DFT results

CsMgBi (space group P4/nmm), (100) surface, 7.5 Å film by HSE12s → calculated smallest direct gap 0.934 eV
SrMgSe2 (space group R-3m) by hybrid DFT (HSE06) → calculated smallest direct gap 3.214 eV, hole mass (harmonic mean over directions) 0.385 m_e
HgMgTe₃Zn(010) surface (space group No. 8), film thickness 8.9 Å by DFT-LDA → calculated smallest direct gap 1.438 eV
LuScS2Br2 (space group Pmm2), sheet, 2 layers by HISS → calculated smallest direct gap 3.867 eV, hole mass (harmonic mean over directions) 0.456 m_e
AgCd2GaSe4 (space group I-42m) by HISS → calculated smallest direct gap 1.802 eV, hole mass (harmonic mean over directions) 0.373 m_e; vs measured: AgCd2GaSe4 (Pmn21): band gap 1.7 eV (293 K, optical absorption edge)
Be₂HgTe₄Zn (space group No. 156) by hybrid DFT (HSE06) → calculated smallest direct gap 1.526 eV, hole mass (harmonic mean over directions) 0.307 m_e
Mg₂GeO₄ (magnesium orthogermanate) (space group No. 55), (010) face, film thickness 18.0 Å by DFT-LDA → calculated smallest direct gap 3.330 eV; vs measured: Mg2GeO4 (spinel, Fd-3m): optical gap 5.1 eV (film, spectroscopic ellipsometry)
Cs2TlSb (space group P21/m) by hybrid DFT (HSE06) → calculated smallest direct gap 0.877 eV